Calculations on the (010) surface plane of Co$_{5}$MoTi$_{6}$ (Cmmm) (12.5 Å film) with DFT-r2SCAN yield an electronic density of states near the Fermi level (within about 0.2 eV) of 0.698 states/eV per atom.
Calculations on the (100) surface plane of TiSiO$_{4}$ (P$\bar{4}$2$_{1}$m) (10.9 Å film) with DFT-r2SCAN yield a calculated bandgap energy of 2.27 eV.
Calculations on Ga$_{3}$NiAg$_{2}$La$_{3}$ (P$\bar{6}$2m) with BEEF-vdW yield an electronic density of states near the Fermi level (within about 0.4 eV) of 0.773 states/eV per atom.
With MACE-MPA-0 (machine-learned potential), we obtain for Ba substituting for Sr (next to 8 Ag and 4 Zn) in Sr2Ag3Zn (Fmmm) (1 in 12) a substitution energy of 0.12 eV.
With DFT-r2SCAN, we obtain for La3SnO3 (P-1) (remark: doubtful) an electronic density of states near the Fermi level (within about 0.4 eV) of 0.208 states/eV per atom.
With DFT-PBEsol, we obtain for the (11-20) surface of Y5CN4 (R-3m) (6.9 Å film) a mean nearest-neighbor separation of 2.242 Å, a vertical distance between the film's topmost and bottommost nuclei of 5.154 Å and a minimum interatomic distance of 2.215 Å.
Calculations on the (010) surface plane of σ-Ni$_{2}$P$_{2}$O$_{7}$ (4.9 Å film) with HISS (remark: not the ground state) yield an ionization potential (IP) of 9.02 eV.
With DFT-PBEsol, we obtain for Cu$_{2}$PdLa$_{5}$ (Fmmm) a lattice parameter a of 10.27 Å, a b of 10.30 Å and a c-axis lattice parameter of 15.71 Å.
Calculations on Sn substituting for Nb in Zr2Ti2NbN5 (R-3m) (1 in 4) with rMS-RPBEl yield an electronic density of states near the Fermi level (within about 0.4 eV) of 0.394 states/eV per atom.
Calculations on CaSr$_{3}$O$_{12}$ (C2) with DFT-HSE06 yield an energy of mixing ΔE$_{mix}$ (reference states: SrO$_{3}$ and CaO$_{3}$, both in space group Aea2) of 1.467 meV/atom.
With DFT-PBEsol, we obtain for a Ca atom occupying a K lattice site in a sheet of OsKOCl$_{4}$ (1 in 4) (remark: doubtful) a total spin moment per cell of 1.651 μ_B.
With MS0, we obtain for the (11$\bar{2}$0) surface plane of Zn$_{2}$HgSe$_{2}$Te (P3m1) (6.3 Å film) a calculated minimum direct energy gap of 1.508 eV.
With r2SCAN+SOC, we obtain for the (001) surface of Au3Cu2 (C2/m) (13.4 Å film) (remark: doubtful: it includes the strain energy of another functional's geometry) an E$_{surf}$ of 1.23 J m-2. Experimentally, Cu0.4Au0.6 (alloy) has a mean surface energy of 0.91 J/m² (1123 K).
Calculations on a sheet of Zr4TaS10 (C2/m) (2 layers) with HSE06+D3(BJ) yield a work function Φ of 5.30 eV.
With DFT-r2SCAN, we obtain for Ti substituting for Nb in KSrNb2O6F (Immm) (1 in 8) (remark: doubtful) a total spin moment per cell of 0.333 μ_B and a maximum site-projected spin moment of 0.039 μ_B.
Calculations on the (001) surface plane of SrO$_{2}$ (Immm) (9.7 Å film) with HISS yield a calculated bandgap energy of 4.41 eV.
Calculations on the (010) surface plane of FeCaBaN$_{2}$ (C2/m) (9.9 Å film) with DFT-r2SCAN (remark: not the ground state) yield a work function Φ of 2.62 eV.
Calculations on a vanadium atom occupying a Zn lattice site in spinel Ga$_{2}$ZnO$_{4}$ (Fd$\bar{3}$m) (1 in 4) with WC (remark: doubtful: it includes the strain energy of another functional's geometry) yield a substitution energy of 0.77 eV.
With DFT-HSE06, we obtain for a Pb atom occupying a Ge lattice site (site 2 of 2) in CdAg$_{4}$Ge$_{2}$S$_{7}$ (Cc) (1 in 4) a calculated HOMO-LUMO gap of 1.139 eV.
With BEEF-vdW, we obtain for a neutral Rh-site vacancy in Rh$_{2}$La$_{3}$ (R$\bar{3}$) (30-atom cell) an electronic density of states near the Fermi level (within about 0.4 eV) of 0.908 states/eV per atom.
Calculations on a film, in (001) orientation, of BiMnSe$_{2}$Br (about 13 Å thick) with DFT-r2SCAN (remark: not the ground state) yield a maximum site-projected spin moment of 4.508 μ_B.
Calculations on Mn$_{3}$VTe$_{8}$ (R$\bar{3}$m) with rVV10 yield an elastic tensor component C$_{13}$ of 20.30 GPa, an elastic tensor component C$_{33}$ of 45.97 GPa, an elastic tensor component C$_{44}$ of 6.84 GPa, a maximum site-projected spin moment of 3.226 μ_B and a polycrystalline Poisson's ratio ν (Hill average) of 0.323.
With N12, we obtain for a Hf atom occupying a Nb lattice site (6-fold site) in Nb$_{2}$AlLuO$_{8}$ (P1) (1 in 6) (remark: doubtful: it includes the strain energy of another functional's geometry) a substitution energy of 0.30 eV.
Calculations on SnAuPdSb (P3m1) with DFT-PBEsol yield a calculated bandgap energy of 0.00 eV.
Calculations on Sn$_{2}$PbCaS$_{4}$ (Imma) with DFT-r2SCAN (remark: doubtful: the gap is so narrow that the bands may be inverted) yield an effective mass of electrons of 0.13 m0.
Calculations on a neutral Te-on-S antisite in La8AsTe4S3 (R-3m) (32-atom cell, from the pure elements) with DFT-PBEsol yield a defect formation enthalpy ΔH$_{f}$ of 1.55 eV.
With r2SCAN+SOC, we obtain for a Cl atom occupying a B lattice site in AlB2-type ScB$_{2}$ (P6/mmm) (1 in 16) a substitution energy of 3.08 eV.
Calculations on a Te atom occupying a Sb lattice site in permingeatite (Cu$_{3}$SbSe$_{4}$) (1 in 4) with DFT (LDA) (remark: doubtful: it includes the strain energy of another functional's geometry) yield a substitution energy of 0.88 eV.
With DFT-HSE06, we obtain for a Cl atom occupying a S lattice site in GaCu$_{2}$AgS$_{4}$ (I$\bar{4}$2m) (1 in 16) a substitution energy of -1.32 eV.
Calculations on BeGeN$_{2}$ (Pna2$_{1}$) with HISS+SOC yield a calculated bandgap energy of 6.05 eV. Experimentally, BeGeN2 (Pmc21) has a band gap of 4.9 eV (powder, diffuse reflectance).
Calculations on a neutral Rh-on-Cu antisite (site 2 of 3) in Cu$_{5}$Rh$_{3}$ (R$\bar{3}$m) (32-atom cell, Cu-rich) with r2SCAN+SOC (remark: doubtful: it includes the strain energy of another functional's geometry) yield a defect formation enthalpy ΔH$_{f}$ of -0.15 eV.
With EV93, we obtain for Bi substituting for Mg (site 2 of 2) in Mg3HgS4 (Pmn21) (1 in 12) a total spin moment per cell of 0.993 μ_B and a maximum site-projected spin moment of 0.381 μ_B.